As measured, SnZnSb2 (I-42d) has a band gap of 0.4 eV. We ran HSE06 on SnZnSb₂ [P-4m2] and found that its calculated E_gap is 0.00 eV.